At the r2SCAN+SOC level, rock salt lithium iodide shows a volume of 27.3 Å³/atom. In experiments on it, the volume is 27.00 Å³/atom (diffraction). According to PBE, YRuBi in F-43m has a volume of 24.6 Å³/atom.